DFT results

rhombohedral Al3CuTi2 in R-3m was studied in EAM (force field) (remark: doubtful: it relaxed to a cell whose proportions differ from the given one's by over 8%; without LO-TO splitting), where its highest zone-center phonon equals 430 cm⁻¹.
orthorhombic ZnCaSrTe3 in Cmcm was studied in DFT-HSE06, where its volume equals 32.2 Å³ per atom.
cubic MnZrSr2O6 in Fm-3m was studied in DFT-HSE06 (remark: not the ground state), where its lowest optical phonon at the zone centre (negative if imaginary) equals -83.74 cm⁻¹.
Experimentally, MgTe (P63mc) has a volume of 33.00 Å³/atom (diffraction). Within r²SCAN+D3(BJ), monoclinic MgTe in C2/m is found to have a volume of 32.8 Å³ per atom.